First-principles data

Calculations on LaPtCuAl2 in P4/nmm with r2SCAN yield an unscreened Drude plasma frequency ħω_p of 4.55 eV, a minimum principal-axis bare plasma energy ħω_p,min of 3.25 eV, an energy of the lowest plasmon mode of 13.62 eV, a −ε′/ε″ (633 nm) of 0.79, a solar absorptance of an opaque sample of 36 % and a visible light transmittance of a 10 nm film of 37 %. Calculations on trigonal PbPa2Se6 (lead protactinium selenide) in P-31m, no. 162 with r²SCAN+rVV10 shifted to the HSE06 gap yield a RI (long-wavelength limit) of 2.94, an ε_inf of 8.64, a refractive index at a wavelength of 589 nm of 3.73, a long-wavelength refractive-index anisotropy of 0.155, an optical birefringence at 589 nm of 0.144 and a direct optical absorption onset E_onset at 1 μm⁻¹ of 1.56 eV. Calculations on ZnGaAl2 in P4/mmm with r2SCAN yield an interband ε2 at 0.5 eV of 72, an interband ε2 at 0.75 eV of 65, an interband ε2 at 1 eV of 24, an interband ε2 at 1.25 eV of 21, an interband ε2 at 1.5 eV of 41 and an interband ε2 at 2 eV of 28. With r2SCAN, we obtain for Ti4CoN2 in Cmcm a DOS(EF) of 0.42 per eV per atom. With r²SCAN+rVV10, we obtain for TaBr2Cl2 in Immm an energy above the convex hull of 0.0 meV/atom, an atomization energy per atom of 4.14 eV/atom, a ρ_calc of 5.15 g/cm^3 and a DFT+SOC formation energy of -1.346 eV/atom. With r2SCAN, we obtain for tetragonal LaTiN2 (lanthanum titanium nitride) in P4/nmm, no. 129 a ⟨q_Bader⟩(La) of 1.56 e, a ⟨q_Bader⟩(Ti) of 1.91 e and a ⟨q_Bader⟩(N) of -1.74 e. With r2SCAN, we obtain for tetragonal Ti-Fe-Rh-Zn compound TiFeRh4Zn2 in P4/mmm, no. 123 a L* of 80, an a* value of 0.00, a CIE 1976 b* coordinate of -3 and a chroma in the CIE L*a*b* colour space of 3. With HSE06, we obtain for rhombohedral K2HF in R-3m, no. 166 a calculated band gap of 4.73 eV. With r²SCAN+rVV10, we obtain for Na2CaPbBr6 in R3 an electron effective mass in the ab plane of 1.1 m₀ and an electron effective mass along [001] of 3.6 m₀. Calculations on tetragonal Ni-Pt-Ag compound NiPt4Ag in P4/mmm, no. 123 with r2SCAN yield an enthalpy of formation of -0.06 eV/atom. Calculations on trigonal EuAl2Si2 (europium aluminum silicide) in P-3m1, no. 164 with r2SCAN yield an atomic volume of 21.4 Å³/atom. When it is measured, the volume is 21.98 Å³/atom (293 K, diffraction). Calculations on tetragonal Y-Pt-Ga compound YPt2Ga2 in P4/nmm, no. 129 with r2SCAN yield a plasma energy ħω_p of 4.22 eV, a vF,rms of 4.86 ×10⁵ m/s, a bulk resistivity × electron mean free path of 15.3 ×10⁻¹⁶ Ω m², a minimum plasma frequency of 2.58 eV, a ħω_p (max) of 4.83 eV and a resistivity scaling figure of merit ρλ for the best axis of 11.8 ×10⁻¹⁶ Ω m².